Computed values

When Li2O in Fm-3m (-1.6% biaxial strain in the (111) plane) is calculated with GGA-PBEsol, the unit-cell edge length a is 4.551 Å, the ρ is 2.107 g cm⁻³, the average nearest-neighbor distance is 1.960 Å, the shortest O–neighbor distance in the first coordination shell is 1.960 Å, the longest O bond length in the first coordination shell is 2.001 Å and the perpendicular strain ε⊥ along the (111) normal is 0.892 %. When unstrained Li2O (Fm-3m) is measured, a = 4.61 Å (300 K, neutron diffraction). When unstrained Li2O (cubic, Fm-3m) is measured, the density is 2.02 g/cm³ (298 K).
We ran GGA-PBEsol on AlCo2 in Fd-3m and found that its N(E) within ~0.2 eV of EF is 1.303 states/eV per atom, its spin polarization near the Fermi level is -50.36 % and its maximum spin magnetic moment on a single atom is 1.175 μ_B.
We ran GGA-PBE on theta-CuGa2 in P4/mmm (+0.5% uniaxial strain along [110]) and found that its atomic volume is 16.0 Å3/atom. Experiment gives unstrained CuGa2 (P4/mmm) a volume of 15.59 Å³/atom (diffraction).
When ScGaAl2N4 in P-42m (-1.6% biaxial strain in the (001) plane) is calculated with B3LYP, the computed E_gap is 4.87 eV.
When Co3Ge2Hf3Si in P-62m is calculated with PET-OMat-S (machine-learned potential), the C44 is 113.2 GPa, the νH is 0.293, the longitudinal wave speed cL in a polycrystal is 5.033 km/s, the transverse wave speed cT in a polycrystalline solid is 2.721 km/s and the Debye characteristic temperature from elastic data is 367.2 K.
When AsBaCdF in P4/nmm is calculated with GGA-PBEsol, the formation energy is -1.86 eV atom⁻¹.
We ran GFN1-xTB (tight binding) on ordered Sn0.1Ge0.9 in R3m (remark: without LO-TO splitting) and found that its maximum zone-center phonon frequency (no LO-TO splitting) is 248 cm^-1.
When CaCl4Zn in P2/m is calculated with SevenNet-0+D3(BJ) (machine-learned potential) (remark: without LO-TO splitting), the maximum zone-center phonon frequency (no LO-TO splitting) is 276 cm^-1.
We ran GGA-PBE on GeHfO4 in P-4m2 (remark: doubtful) and found that its directionally averaged hole effective mass (harmonic mean) is 1.657 m₀.
When ordered Cs0.5K0.5GeBr3 in Pm (on the lattice of CsRbGe2Br6) is calculated with LDA, the effective mass of electrons is 0.59 m₀.
When Au2CoPtSi4 in Pm is calculated with GGA-PBE (remark: doubtful: it includes the strain energy of another functional's geometry), the formation energy is -0.22 eV atom⁻¹.
When ordered In0.6Ga0.4Sb0.6As0.4 in Imm2 is calculated with GGA-PBEsol, the formation energy is -0.12 eV atom⁻¹.